Compound; Space group; Case; Method; Remark; Atomic volume [Å³ per atom]; expt.
RbSbF6; R-3; -; PBE; -; 17.3; -
TaVCN; P3m1, trigonal; -; LDA; -; 9.7; -
sulfur (S); P3₂21, trigonal; +1.5% biaxial strain in the (0001) plane; r2SCAN+D4; -; 24.8; unstrained S (Fddd): volume 25.76 Å³/atom (298 K, diffraction)
Cs₂PbGeI₆; P4/mmm, tetragonal; at 3 GPa; PBE; -; 42.1; -
Pb₄S₂SeTe; R3m, rhombohedral; -3% biaxial strain in the (0001) plane; PBE; -; 28.8; -
Fe2Co2PtNi3; Pmm2; -1.6% uniaxial strain along [100]; PBE; -; 11.8; -
TiSi₂O₆; C222, orthorhombic; -; PET-OMAD-S (machine-learned potential); -; 15.7; -
W6Mo; R-3; +3% biaxial strain in the (0001) plane; PBE; -; 16.7; -
HfZr2TiO8; Pmm2; -; MACE-MPA-0 (machine-learned potential); -; 11.4; -
GaBN2; P-6m2; -; rev-vdW-DF2; -; 12.2; -
Ga₄PAs₂Sb; Pm, monoclinic; -1% biaxial strain in the (100) plane; PET-OMat-S (machine-learned potential); -; 24.2; -
FeSi-type cobalt monosilicide; -; -2% biaxial strain in the (001) plane; r2SCAN; -; 10.4; -
GaAl2Sb2As; Imm2; +0.5% biaxial strain in the (001) plane; r2SCAN; -; 27.2; -
A-type yttrium oxide; -; -0.5% biaxial strain in the (0001) plane; PET-OMat-S (machine-learned potential); -; 13.7; unstrained Y2O3 (Ia-3): volume 14.91 Å³/atom (diffraction)
MnCoNi2; Pmmm; -; SevenNet-0 (machine-learned potential); not the ground state; 11.1; -
Zr₆CoAl₂; P-62m, hexagonal; +1.5% uniaxial strain along [11-20]; EAM (force field); doubtful: it relaxed to a cell whose proportions differ from the given one's by over 8%; 20.6; -
Co3NiSi4; R3; at 12 GPa; PBE; -; 10.4; -
Sr₂ZrTiO₆; P4mm, tetragonal; -; MACE-MPA-0 (machine-learned potential); -; 13.7; -
perovskite europium titanate; Pm-3m, cubic; at 6 GPa; PET-OMat-S (machine-learned potential); -; 11.8; EuTiO3 (Pm-3m) at ambient pressure: volume 11.91 Å³/atom (diffraction)
GeSi₂O₆; C222, orthorhombic; +2.25% biaxial strain in the (001) plane; rigid-ion Morse (force field); -; 15.1; -
InGaAlN₃; Cmc2₁, orthorhombic; -; PBEsol; -; 12.3; -
alpha-Ga2O3; R-3c; at 15 GPa; MACE-MPA-0+D3(BJ) (machine-learned potential); -; 9.2; Ga2O3 (C2/m) at ambient pressure: volume 10.44 Å³/atom (273 K, diffraction)
ScBN₂; Amm2, orthorhombic; -; rev-vdW-DF2; -; 9.8; -
KGdO₂; R-3m, rhombohedral; -; PBEsol; -; 16.3; -
Pb2CdSeTe2; I4mm; +3% biaxial strain in the (001) plane; PBE; -; 33.0; -
CsPbI₂Br; Pmmm, orthorhombic; started as P21/m; PBEsol; -; 43.8; CsPbI2Br (P21/m): volume 48.16 Å³/atom (295 K, diffraction)
Ga₄N₂PAs; P3m1, trigonal; +2.25% uniaxial strain along [0001]; MACE-MPA-0 (machine-learned potential); -; 16.9; -
Ti₃Hf₂C₂N₃; I4/mmm, tetragonal; +1.6% biaxial strain in the (001) plane; PET-OMat-S (machine-learned potential); -; 11.2; -
LaLuF₆; P2/m, monoclinic; -; r2SCAN; -; 15.8; -
zinc-blende tantalum nitride; -; -; LDA; -; 12.8; TaN (P6/mmm): volume 11.28 Å³/atom (diffraction)
In2GaAlSb4; R3m; +2% biaxial strain in the (0001) plane; PBEsol; -; 32.6; -
Ga₂AlNSb₂; I-4m2, tetragonal; -1% biaxial strain in the (110) plane; PBE; -; 22.7; -